CsCuRb4Sb2 (R-3m), +2.25% [0001]/[1-100] shear strain by DD-r2SCANH => calculated energy band gap 1.8 eV
GaBiSe2 (C2/c) by DFT (r2SCAN) => ΔEf -0.4 eV/atom
Fe7RhSi4V4 (P-43m) by MS-PBEl => density of states within about 0.4 eV of the Fermi energy 0.647 states/eV per atom, spin polarization near the Fermi level 77.31 %, largest atomic spin magnetic moment 0.896 Bohr magnetons
PuPt2 (Fd-3m) by HSE12 => magnetic moment per atom 1.7 μ_B/atom
Co2Cr (Cmcm) by hybrid DFT (HSE06) => calculated energy band gap 0.0 eV
Al5AsGaSb5 (P1) by DFT (r2SCAN) => average electron effective mass 0.17 m_0
TaW2Mo5 (P42/mmc) by TPSS => ΔEf -0.1 eV/atom
CdMgSe3Zn (Imm2) by PET-OMAD-S (machine-learned potential) (remark: without LO-TO splitting) => highest optical phonon frequency at Γ 301 cm⁻¹
BaMg2O7Si2 (C2/c), +2% uniaxial deformation along [100] by DFT (r2SCAN) => cell length a 7.389 angstrom, lattice constant b 12.69 angstrom, cell parameter along the c axis 13.65 angstrom, crystal density 3.677 g cm⁻³, mean distance to the closest neighbouring atom 1.772 angstrom, shortest Mg–neighbor distance in the first coordination shell 1.955 angstrom [experiment: BaMg2O7Si2 (C2/c): a = 7.246, b = 12.714, c = 13.748 Å (on the paper's own axes)]
CO14 (R-3m) by HSE06+D3 (remark: doubtful: two programs disagree under rVV10) => calculated energy band gap 6.5 eV
C6H8As2 (P21/c), at p = 8 GPa by rVV10 => average electron effective mass 0.67 m_0
Mn3O (P6322) by hybrid DFT (HSE06) (remark: not the ground state) => magnetic moment per atom 2.5 μ_B/atom
AsB8N2P3Sb2 (C2) by GW (G0W0@HSE06) => calculated direct band gap 2.163 eV, median photon energy of the optical transitions 6.280 eV
tetragonal pentamolybdenum trisilicide (I4/mcm), at p = 6 GPa by DFT-PBEsol => density of states within about 0.4 eV of the Fermi energy 0.629 states/eV per atom
AlGaNiY (Cmc21) by DFT (r2SCAN) => density of states within about 0.2 eV of the Fermi energy 0.378 states/eV per atom, isotropic shear modulus μ (Hill approximation) 59.56 GPa, modulus of elasticity (Hill average) 148.6 GPa, Hill-averaged Poisson ratio 0.247, aggregate compressional wave velocity VP 5.522 km/s, vt (polycrystal) 3.199 km/s
BGeMn (P21/m), at the lattice parameters of MnBSi by r2SCAN+rVV10 => calculated energy band gap 0.0 eV
rhombohedral LaAlO3 (R-3c) by DFT-PBEsol => min. optical phonon freq. at Γ (imag. as negative) 25.85 cm⁻¹, orientationally averaged electronic relative permittivity εr,∞ 4.756, n∞ (orientational average) 2.181, signed birefringence (nε − nω) -0.019 [experiment: electronic permittivity = 4.51 (perovskite, single crystal, FTIR reflectivity with factorized TO-LO fit), refractive index = 2 (single crystal, at 611 nm)]
CrNbO3 (R-3c) by DFT-PBEsol => density of states within about 0.2 eV of the Fermi energy 0.624 states/eV per atom, spin polarization near the Fermi level 50.04 %, largest atomic spin magnetic moment 3.471 Bohr magnetons
ErNiAs (F-43m) by DFT-PBEsol => ΘD (elastic) 271.9 K
InAu2Sb (P4/mmm), -0.5% uniaxial strain along [100] by MN15-L => calculated energy band gap 0.0 eV
F6MnNa2 (P-31m), (10-10)-layered antiferromagnetic order by DFT (r2SCAN) => crystal density 3.238 g cm⁻³, mean distance to the closest neighbouring atom 1.917 angstrom
antiperovskite Ba3OSn by DFT (LDA) => calculated energy band gap 0.0 eV
ordered W0.6Mo0.4N (Cm) by DFT (r2SCAN) => shortest N–neighbor distance in the first coordination shell 2.147 angstrom, distance from nitrogen to the furthest atom in its first coordination sphere 2.252 angstrom
HfZn7 (Fm-3m) by PET-OMAD-S (machine-learned potential) => ΔEf 0.0 eV/atom